Formula; Space group; Method; Lattice constant a [Å]; Density [g/cm³]; Mean distance to the nearest neighbour [Å]; Mean distance from Ta to its 8 nearest neighbours [Å]; experiment
Ta (tantalum); Im-3m; DFT-PBEsol; 3.284; 16.97; 2.844; 2.844; a = 3.304 Å (X-ray powder diffraction), density 16.6 g/cm³ (cubic)